Computed values

Experimentally, MgTe (P63mc) at ambient pressure has a volume of 33.00 Å³/atom (diffraction). With r²SCAN+SOC, we obtain for wurtzite magnesium telluride [P63mc] (at 3 GPa) a volume of 31.5 Å³/atom.